Calculated properties

Ba2V3O9 [No. 4], +1% (001) biaxial strain; DFT (r2SCAN); length of lattice vector a 8.398 Å; b 5.956 Å; c-axis length 9.325 Å; D_calc 4.480 g/cm3; avg. NN distance r_NN 1.835 Å; shortest Ba nearest-neighbour distance 2.638 Å; vs experiment: Ba2V3O9 (P21): a = 8.117, b = 5.97, c = 9.29 Å (single crystal, single-crystal diffraction, on the paper's own axes)
Be2SSe [No. 115], under 1.5 GPa; DFT (r2SCAN); length of lattice vector a 3.531 Å; c-axis length 4.990 Å; D_calc 3.444 g/cm3; avg. NN distance r_NN 2.143 Å; shortest Be nearest-neighbour distance 2.124 Å; longest Be bond length in the first coordination shell 2.202 Å
SnPtS2TeSe [No. 12], uniaxially strained by -2.4% along [010]; r²SCAN+D3(BJ); length of lattice vector a 12.05 Å; b 7.372 Å; c-axis length 8.656 Å; D_calc 6.727 g/cm3; avg. NN distance r_NN 2.495 Å; shortest S nearest-neighbour distance 2.398 Å
zincblende zinc monosulfide; DFT (r2SCAN); length of lattice vector a 5.387 Å; D_calc 4.139 g/cm3; avg. NN distance r_NN 2.333 Å; average distance from Zn to its 4 nearest neighbors 2.333 Å; vs experiment: a = 5.41 Å (quoted from Landolt-Börnstein), density 4.087 g/cm³ (cubic, 298 K)
BaLu2O4 [No. 227]; DFT (r2SCAN); length of lattice vector a 9.788 Å; D_calc 7.810 g/cm3; avg. NN distance r_NN 2.289 Å
sinoite (disilicon dinitride oxide), +1.6% (100) biaxial strain; DFT (r2SCAN); length of lattice vector a 8.822 Å; b 5.590 Å; c-axis length 4.934 Å; D_calc 2.735 g/cm3; avg. NN distance r_NN 1.667 Å; shortest Si nearest-neighbour distance 1.623 Å; vs experiment: Si2N2O (Cmc21): a = 8.871, b = 5.491, c = 4.85 Å (diffraction, on the paper's own axes); unstrained Si2N2O (orthorhombic, Cmc21): density 2.81 g/cm³ (theoretical (full) density)
α-iron disilicide; DFT (r2SCAN); length of lattice vector a 2.680 Å; c-axis length 5.106 Å; D_calc 5.072 g/cm3; avg. NN distance r_NN 2.340 Å; vs experiment: a = 2.684, c = 5.128 Å (tetragonal), density 4.75 g/cm³ (tetragonal)
CsCaP [No. 129], -0.5% (001) biaxial strain; DFT (r2SCAN); length of lattice vector a 5.057 Å; c-axis length 8.136 Å; D_calc 3.255 g/cm3; avg. NN distance r_NN 3.157 Å; shortest P nearest-neighbour distance 2.895 Å; longest P bond length in the first coordination shell 2.895 Å
MnSb2 [Pnnm]; DFT-PBEsol; length of lattice vector a 5.875 Å; b 6.553 Å; c-axis length 3.127 Å; D_calc 8.233 g/cm3; avg. NN distance r_NN 2.568 Å; vs experiment: a = 6.023, b = 6.889, c = 3.324 Å (single crystal, 295 K, single-crystal X-ray diffraction, on the paper's own axes)
Cu2CdGeSe2Te2 [No. 42]; DFT (r2SCAN); length of lattice vector a 8.446 Å; b 8.491 Å; c-axis length 11.52 Å; D_calc 5.832 g/cm3; avg. NN distance r_NN 2.499 Å; average distance from Se to its 4 nearest neighbors 2.503 Å
NbMn4In [F-43m]; DFT (r2SCAN); length of lattice vector a 7.409 Å; D_calc 6.982 g/cm3; avg. NN distance r_NN 2.743 Å
orthorhombic platinum monosilicide, uniaxially strained by -2% along [001]; DFT (r2SCAN); length of lattice vector a 5.645 Å; b 3.646 Å; c-axis length 5.824 Å; D_calc 12.37 g/cm3; avg. NN distance r_NN 2.413 Å; shortest Si nearest-neighbour distance 2.413 Å; vs experiment: PtSi (oP8, Pnma): a = 5.93 Å (on the paper's own axes); unstrained PtSi (MnP type, Pnma): density 12.394 g/cm³ (X-ray density)